Calculated properties

Calculations on trigonal CuAl5 intermetallic (P-3m1) (-4.5% uniaxial strain along [0001], other dimensions held) with GGA-PBEsol yield a nearest-neighbor distance averaged over all atoms of 2.643 Å, a minimum first-shell coordination distance d_min of Al of 2.524 Å and a maximum first-shell bond length around aluminum of 2.809 Å. With rev-vdW-DF2, we obtain for WVSe2Te2 (P-6m2) a net spin moment of 0.16 μB/atom. Calculations on AgCoCrO4 (Imma) with PBE+U yield a largest atomic spin magnetic moment of 2.720 Bohr magnetons. Calculations on tetragonal strontium hafnium tin oxide Sr2HfSnO6 (P4/mmm) (at 3 GPa) with CHGNet 0.3.0 (machine-learned potential) yield a volume per atom of 13.8 Å³/atom. Calculations on orthorhombic Ca1 Cu1 O1 Se1 (Pmmm) (on the lattice of CaCuOS) with SCAN yield a DOS near EF (about ±0.2 eV) of 0.203 states/eV per atom and a mean Fermi speed of 7.035 10⁵ m/s. As measured, ZnSe0.5Te0.5 (alloy, F-43m) has a band gap of 2.3 eV. With HSE03, we obtain for rhombohedral ordered ZnSe0.5Te0.5 (R3m) a calculated band gap Eg of 1.26 eV. With LAK, we obtain for tetragonal ordered Hf0.5Zr0.5O2 (P-4m2) (on the lattice of HfTiO4) a calculated band gap Eg of 5.04 eV. Calculations on CdI2-type hafnium diselenide with rev-vdW-DF2 yield a volume per atom of 25.2 Å³/atom. Calculations on hexagonal ordered Ni2Si0.5Ge0.5 (P-6m2) with GGA-PBE yield a DOS near EF (about ±0.2 eV) of 0.582 states/eV per atom. Calculations on tetragonal Ca2ScMnBi4 intermetallic (P-4m2) with GGA-PBEsol yield a mass density of 7.636 g/cc, a nearest-neighbor distance averaged over all atoms of 3.078 Å, an a-axis lattice constant of 4.478 Å, a cell parameter along the c axis of 11.02 Å and a ⟨d⟩ from the Sc site to its 8 NNs of 3.029 Å. Calculations on a 2D form of germanium carbide (GeC) with revPBE+D3(BJ) yield an IP of 4.73 eV. With PET-OMat-S (machine-learned potential), we obtain for rocksalt titanium nitride (+3% uniaxial strain along [001]) a lowest zone-center optical phonon frequency (negative if imaginary) of 412.5 cm⁻¹. With TPSS, we obtain for Mg4Ta2S9 (P-3c1) a calculated band gap Eg of 1.16 eV. With r²SCAN, we obtain for orthorhombic ordered TiSi0.5Ge0.5 (Pmmm) (at 10 GPa) a volume per atom of 14.2 Å³/atom. Calculations on monoclinic indium lithium oxide In3Li5O4 (C2/m) with SevenNet-0 (machine-learned potential) yield a lowest zone-center optical phonon frequency (negative if imaginary) of -174.0 cm⁻¹. When Ga0.25Al0.75N (alloy, P63mc) is measured, the band gap is 5.2 eV (film, doped, 295 K, photoluminescence). With HSE06@PBE, we obtain for tetragonal ordered Ga0.25Al0.75N (P-4m2) (at 15 GPa) a calculated band gap Eg of 4.56 eV. Calculations on trigonal ordered HgS0.5Se0.5 (P3m1) with Stillinger-Weber (force field) yield a c44 of 19.19 GPa. With WC, we obtain for tetragonal platinum indium phosphide Pt5InP (P4/mmm) (+1% biaxial strain in the (110) plane) a DOS near EF (about ±0.2 eV) of 0.210 states/eV per atom. With SevenNet-l3i5 (machine-learned potential), we obtain for cubic LaAlO3 (Pm-3m) (-3% uniaxial strain along [111]) (remark: without LO-TO splitting) an ω_max(Γ) of 659 cm⁻¹. Calculations on tetragonal IrNi2Cu intermetallic (I4/mmm) with SCAN yield a DOS near EF (about ±0.4 eV) of 1.059 states/eV per atom, a spin polarization near the Fermi level of -15.98 % and a largest atomic spin magnetic moment of 0.787 Bohr magnetons. With GGA-PBE, we obtain for tetragonal lead tin zinc sulfide PbSnZnS3 (I4mm) (remark: doubtful) a DOS near EF (about ±0.2 eV) of 0.054 states/eV per atom. Calculations on AlBP2 (P-4m2) with MACE-MPA-0 (machine-learned potential) yield a c44 of 56.00 GPa, a Poisson's ratio (Hill) of 0.277, a hardness (Vickers, empirical estimate) of 6.314 GPa, a polycrystalline longitudinal elastic wave velocity vl of 7.188 km s⁻¹, an isotropic aggregate VS of 3.990 km s⁻¹ and a Debye temperature ΘD from the average sound velocity of 527.7 K. With optB88-vdW, we obtain for rhombohedral yttrium aluminum gallium nitride YAlGa2N4 (R3m) (on the lattice of YScGa2N4) a calculated band gap Eg of 0.83 eV. With r²SCAN, we obtain for monoclinic aluminum scandium indium nitride Al2ScInN4 (P2/m) (+1.6% uniaxial strain along [001]) an a-axis lattice constant of 5.274 Å, a b of 3.046 Å, a cell parameter along the c axis of 5.418 Å, a mass density of 5.474 g/cc, a nearest-neighbor distance averaged over all atoms of 2.124 Å and a minimum first-shell coordination distance d_min of Al of 2.063 Å. With rev-vdW-DF2, we obtain for Hf8C5 (R-3m) (+2% biaxial strain in the (0001) plane) a DOS near EF (about ±0.4 eV) of 0.390 states/eV per atom. With GGA-PBE, we obtain for rhombohedral As1 Hg1 Se2 (R-3m) a lowest zone-center optical phonon frequency (negative if imaginary) of 58.29 cm⁻¹. With r²SCAN, we obtain for AlB2-type molybdenum diboride a DOS near EF (about ±0.2 eV) of 0.478 states/eV per atom and a mean Fermi speed of 6.657 10⁵ m/s. With MACE-MPA-0 (machine-learned potential), we obtain for orthorhombic hafnium titanium silicide Hf4Ti4Si5 (Cmmm) (remark: doubtful: it relaxed to a cell whose proportions differ from the given one's by over 8%; without LO-TO splitting) an ω_max(Γ) of 376 cm⁻¹. With GGA-PBEsol, we obtain for trigonal C1 Ge1 Nb1 Si1 (P3m1) an E_f of 0.15 eV per atom. Calculations on tetragonal lithium silver indium sulfide LiAgIn2S4 (I-4) with GGA-PBEsol yield a volume per atom of 23.1 Å³/atom. With GLLB-SC, we obtain for rhombohedral scandium sodium fluoride ScNaF4 (R-3m) (remark: doubtful) an average electron effective mass of 6.78 m₀. Calculations on rhombohedral Pt3NiAl4 intermetallic (R3) with r2SCAN+rVV10 (remark: doubtful) yield a DOS near EF (about ±0.2 eV) of 0.177 states/eV per atom.